DFT results

At the PBEsol level, the titanium zinc silicide TiZnSi (Cmcm) shows an average volume per atom of 14.6 Å^3/atom.
According to r2SCAN+SOC, the vanadium molybdenum nitride VMoN (P4/nmm) has an average volume per atom of 11.0 Å^3/atom.
At the PET-OMat-S+D3(BJ) (machine-learned potential) level, the potassium rubidium thallium oxide KRbTl2O2 (Cm) (-2.4% isotropic strain within the (010) plane) shows an average volume per atom of 23.7 Å^3/atom.
At the PET-MAD-S 1.6 (machine-learned potential) level, Cd6Te5Se (Cm) shows an average volume per atom of 34.1 Å^3/atom.
At the PBEsol level, intermetallic Ti8Mg3Cd (C2/m) shows an average volume per atom of 18.1 Å^3/atom.
According to PBEsol, KHI2 (I4/mcm) has an average volume per atom of 33.6 Å^3/atom.
According to PBEsol, Cd4Pd2GaAl (P-6m2) has an average volume per atom of 18.0 Å^3/atom.
According to r²SCAN, intermetallic Mg6NiPtPd4 (I4/mmm) (uniaxial strain ε = +0.8% along [001]) has an average volume per atom of 15.4 Å^3/atom.
At the r²SCAN level, Ag2CO3 (P21/m) (at 12 GPa) shows an average volume per atom of 10.8 Å^3/atom. In the lab, Ag2CO3 (P21/m) at ambient pressure shows a volume of 12.57 Å³/atom (diffraction).
According to N12, the calcium indium gallium oxide Ca6InGaO2 (Fm-3m) has an average volume per atom of 21.8 Å^3/atom.
According to HSE06, Sr5CaAg4Zn2 (C2/m) has an average volume per atom of 30.2 Å^3/atom.
According to PET-OMat-S (machine-learned potential), wurtzite ZnSe (P63mc) has an average volume per atom of 23.7 Å^3/atom. As measured, ZnSe (P63mc) has a volume of 22.39 Å³/atom (diffraction).
According to optB86b-vdW, BiPO4 (Cmcm) has an average volume per atom of 13.3 Å^3/atom. When BiPO4 (P21/m) is measured, the volume is 13.44 Å³/atom (diffraction).
At the rVV10 level, the calcium copper platinum silicide CaCuPtSi2 (I-4m2) (+1.2% isotropic strain within the (001) plane) shows an average volume per atom of 17.6 Å^3/atom.
At the GFN1-xTB (tight binding) level, r-BN (R3m) shows an average volume per atom of 9.2 Å^3/atom. In experiments on BN (F-43m), the volume is 5.91 Å³/atom (diffraction).
At the r2SCAN+D3(BJ) level, Hf2ZrTe5Se (Cm) shows an average volume per atom of 30.1 Å^3/atom.
At the optB88-vdW level, AgIn3Sb2Te2 (P-4m2) shows an average volume per atom of 36.4 Å^3/atom.
According to PET-MAD-S 1.6 (machine-learned potential), RhSbS (P213) has an average volume per atom of 18.7 Å^3/atom.
According to r²SCAN, intermetallic CuPdIn (C2/m) has an average volume per atom of 15.7 Å^3/atom.
At the r²SCAN level, intermetallic SrPdSn3 (Fmm2) shows an average volume per atom of 26.3 Å^3/atom. Measurements on SrPdSn3 (I4mm) find a volume of 25.77 Å³/atom (diffraction).
At the PET-OMat-S (machine-learned potential) level, L12 CrPd3 shows an average volume per atom of 14.8 Å^3/atom.
At the PBEsol level, antiperovskite La3AlN shows an average volume per atom of 25.5 Å^3/atom.
According to r²SCAN, intermetallic HfZrZnGa (F222) has an average volume per atom of 18.1 Å^3/atom.
According to HSE06, In3GaP3Sb (Pm) has an average volume per atom of 26.5 Å^3/atom.
At the rev-vdW-DF2 level, Bi2Sb2SeTe5 (C2/m) shows an average volume per atom of 32.9 Å^3/atom.
According to optB88-vdW, the magnesium lanthanum germanide MgLaGe2 (P4/mmm) has an average volume per atom of 23.5 Å^3/atom.
At the HSE06 level, the cesium rubidium rhenium oxide CsRb2ReO4 (I-4) (+0.8% isotropic strain within the (001) plane) shows an average volume per atom of 22.7 Å^3/atom.
According to PET-MAD-S 1.6 (machine-learned potential), Mg2Sc2Rh3 (R-3m) has an average volume per atom of 17.8 Å^3/atom.
At the GFN1-xTB (tight binding) level, Si2Ge3C (Imm2) (-0.5% isotropic strain within the (001) plane) shows an average volume per atom of 19.4 Å^3/atom.
At the PBEsol level, intermetallic Ba2IrCu (Amm2) shows an average volume per atom of 28.2 Å^3/atom.
At the optB88-vdW level, Hg3ZnSeTe3 (Pmm2) shows an average volume per atom of 34.0 Å^3/atom.
According to HSE06, intermetallic Hf2RhCu3 (P4mm) (at 16 GPa) has an average volume per atom of 14.1 Å^3/atom.